How well do first-principles methods describe C5H12CdCl3N (Cc)?

### Volume
| source | value | notes |
|---|---|---|
| lab | 11.19 Å³/atom | 233 K, diffraction |
| r2SCAN+rVV10 | 10.44 Å³/atom | calculated |